At the DFT (PBE) level, the (110) surface of zinc-blende AlP (F-43m) (7.7 Å film) shows a computed smallest direct gap of 1.815 eV. Experiment gives bulk AlP (F-43m) a smallest direct gap of 3.62 eV (experimental value from Madelung's handbook). According to DFT (PBE), the (110) facet of ordered Sn0.5Ge0.5 (F-43m) (11.0 Å film, hydrogen-capped) has a computed smallest direct gap of 0.293 eV. According to HSE06@PBE, the (001) surface of Ba2SnO4 (I4/mmm) (20.2 Å film) has a computed smallest direct gap of 3.852 eV. At the DFT (r2SCAN) level, cadmium chloride (CdCl2) (R-3m) shows a computed smallest direct gap of 4.292 eV. When it is measured, the band gap is 6.4 eV (single crystal, near-normal-incidence reflectance). At the PBE+D3(BJ) level, the (11-20) facet of Na3I2Br (P-6m2) (8.6 Å film) shows a computed smallest direct gap of 3.902 eV. According to PBE0@PBE, scheelite-type strontium molybdate (I4_1/a) has a computed smallest direct gap of 6.266 eV. At the HSE03 level, the (11-20) facet of ordered HgSe0.5Te0.5 (R3m) (4.6 Å film) shows a computed smallest direct gap of 1.720 eV. According to HSE06@PBE, a sheet of Sn4Se5S3 (Cm) (2 layers) has a computed smallest direct gap of 1.584 eV. According to HSE06@PBE, Ga2Al3NP4 (Cm) has a computed smallest direct gap of 1.976 eV. At the DFT (PBEsol) level, a (110) film of indium phosphide (InP) (about 10 Å thick) shows a computed smallest direct gap of 1.113 eV. At the hybrid DFT (HSE06) level, aluminum niobate (AlNbO4) (Cmmm) shows a computed smallest direct gap of 2.878 eV. According to hybrid DFT (HSE06), ordered Mg0.5Zn0.5O (Cmmm) has a computed smallest direct gap of 3.748 eV. In the lab, Mg0.5Zn0.5O (alloy, P63mc) shows a band gap of 4.5 eV (film). According to DFT (PBE), MoSeTe (P63mc) has a computed smallest direct gap of 1.243 eV. According to PBE0@PBE, the (010) facet of anti-PbCl2-type rubidium sulfide (5.0 Å film) has a computed smallest direct gap of 2.709 eV. According to DFT (PBEsol), the (11-20) facet of wurtzite aluminum antimonide (13.1 Å film) has a computed smallest direct gap of 1.149 eV. In experiments on bulk AlSb (phase not stated), the smallest direct gap is 2.3 eV (0 K, at zone centre). According to hybrid DFT (HSE06), a sheet of Hf2TiSnS8 (P2/m) (2 layers) has a computed smallest direct gap of 1.489 eV.